Calculated properties

compound  space group  system  theory  cell volume per atom [Å^3/atom]  lab value
cesium gallium hydride CsGaH4  F-43m  -  hybrid DFT (HSE06)  21.1  -
tantalum hafnium boride Ta2HfB6  P6/mmm  -  mBEEF  9.2  -
InScGaY2N5  Cm  -  PET-MAD-S 1.6 (machine-learned potential)  15.5  -
AlB2-type NbB2  P6/mmm  -  optPBE-vdW  9.4  -
MoRh2Zn intermetallic  P4/mmm  -  PET-OMat-S (machine-learned potential)  14.3  -
vanadium diantimonide  I4/mcm  (110) plane strained biaxially by -3%  DFT-PBEsol  18.7  unstrained VSb2 (I4/mcm): volume 20.18 Å³/atom (293 K, diffraction)
TiIrCu intermetallic  Cmcm  -  BEEF-vdW  14.4  -
WPt5 intermetallic  R32  -  SevenNet-0 (machine-learned potential)  15.7  -
Hg4Se3S  P-43m  -  PET-OMat-S (machine-learned potential)  29.8  -
NbTiSi  P-62m  -  BLYP  16.6  -
AgAl3P2Se2  P-4m2  -  PET-OMAD-S (machine-learned potential)  22.2  -
LuSb2O4Cl  P4/mmm  -  DFT (r2SCAN)  15.3  -
magnesium tin selenide MgSnSe2  P-3m1  -  optB88-vdW  25.3  -
zirconium cobalt silicide ZrCoSi  P4/nmm  -  SevenNet-0 (machine-learned potential)  15.0  -
tin lead silicide SnPb5Si2  I-4  -  rev-vdW-DF2  35.9  -
distrontium diphosphate  C2/m  -  MACE-MPA-0 (machine-learned potential)  15.2  Sr2P2O7 (Pna21): volume 14.42 Å³/atom (diffraction)
aluminium monoxycarbide  P-4m2  -  PET-OMAD-S (machine-learned potential)  11.0  -
lanthanum cobalt nickel arsenide LaCoNiAs2  F222  -  DFT-PBEsol  16.7  -
CdMg2SO2  Cm  -  DFT (r2SCAN)  15.8  -
3R-moly disulfide  -  uniaxial strain ε = +1% along [0001]  PET-OMat-S+D3(BJ) (machine-learned potential)  17.6  unstrained MoS2 (R3m): volume 17.61 Å³/atom (diffraction)
MgHgS2  Pmn21  -  HISS  22.4  -
L21 GdPd2In  -  (001) plane strained biaxially by -1%  DFT (r2SCAN)  19.5  unstrained GdPd2In (Fm-3m): volume 19.27 Å³/atom (diffraction)
barium titanium trisulfide  P4mm  -  WC  21.7  BaTiS3 (P63/mmc): volume 22.92 Å³/atom (diffraction)
zirconium vanadium carbide ZrV2C  Cmcm  -  DFT-PBEsol  12.5  -